Compound	Symmetry	System	Theory	Remark	Result	experimental value
Ir1 S1 Sn1	P21/c	-	HSE12	-	computed direct band gap 1.715 eV	-
Cd6SeS3Te2	C2	+1.2% shear strain between [100] and [010]	HSE06	-	computed direct band gap 1.391 eV; strain energy 0.296 meV per atom; τ 0.273 GPa	-
Mg5 O6 Zn1	P-4m2	at a pressure of 6 GPa	HSE06	-	computed direct band gap 4.065 eV	-
S2 Sn1	Pbca	-	revM06	-	computed direct band gap 2.563 eV	S2 Sn1 (CdI2 type (C6), P-3m1): smallest direct gap = 2.88 eV (direct transition, optical absorption)
Al1 Cl5 H2	P1	-	GW (G₀W₀@r2SCAN)	-	computed direct band gap 8.910 eV	-
hexagonal BaBr2	-	under uniaxial strain of +3% in the [1-100] direction	PBE0	-	computed direct band gap 5.604 eV	-
Ba3CaO4	Cmmm	-	DSH	-	computed direct band gap 4.561 eV	-
I1 K1 O6 Pt1	P312	-0.75% biaxial strain parallel to (11-20)	rev-vdW-DF2	-	computed direct band gap 2.208 eV	-
MgCd4S5	R3m	-1.2% biaxial strain in the (11-20) plane	rev-vdW-DF2	-	computed direct band gap 1.199 eV	-
Ba1 O8 Si2 Sr2 Zn1	P-3m1	-2.25% biaxial strain parallel to (11-20)	GLLB-SC	-	computed direct band gap 8.119 eV	-
NiAs-type MgSe	-	-1.5% biaxial strain parallel to (0001)	HSE12	-	computed direct band gap 3.903 eV; strain energy 4.787 meV per atom; average in-plane stress (σxx + σyy)/2 (tensile > 0) -2.536 GPa	unstrained MgSe (zincblende, F-43m): band gap = 4.0 eV
Bi3 In1 Se6	R3m	-	DD-r2SCANH+SOC	doubtful: the k-points may have missed a band edge, or a crossing of bands	computed direct band gap 0.431 eV	-
In2BiSbS2	Cm	-	DD-r2SCANH	-	computed direct band gap 1.764 eV	-
Cd1 Ge1 N2	I-42d	-	LDA	-	computed direct band gap 0.923 eV	-
AgTaO3	C2/m	+0.8% biaxial strain in the (010) plane	r²SCAN	-	computed direct band gap 2.194 eV	-
Ag2 As1 Cu1 O4	P1	-	HISS	-	computed direct band gap 2.061 eV	-
Ba1 Ca1 Li2 P2	P-3m1	-	M05	-	computed direct band gap 2.648 eV	-
α-AgGaO2	R-3m	under +6.75% shear between [1-100] and [11-20]	evGW@r2SCAN	-	computed direct band gap 3.681 eV	unstrained AgGaO2 (β, cristobalite structure, Pna21): band gap = 2.18 eV
Cu2 S4 Sn1 Zn1	I-42m	-	EV93	-	computed direct band gap 0.407 eV	-
Ga1 In3 P2 Sb2	C2	+2% biaxial strain parallel to (100)	HSE06	-	computed direct band gap 0.615 eV; strain energy 5.848 meV per atom; average in-plane stress (σxx + σyy)/2 (tensile > 0) 1.613 GPa	-
β-cristobalite SiO2	I-42d	+3% shear strain between [110] and [001]	DD-r2SCANH	-	computed direct band gap 10.53 eV	unstrained SiO2 (P42/mnm): optical gap = 8.75 eV (single crystal, 290 K, optical absorption threshold)
Ca4NBiTe	Cmcm	-	vdW-DF-cx	-	computed direct band gap 1.003 eV	-
Be1 Se2 Zn1	R3m	under uniaxial strain of +3% in the [0001] direction	LC-ωPBE	-	computed direct band gap 7.882 eV	-
N1 O4 Rb2 Tl1	Imm2	-	PBEsol0	-	computed direct band gap 5.169 eV	-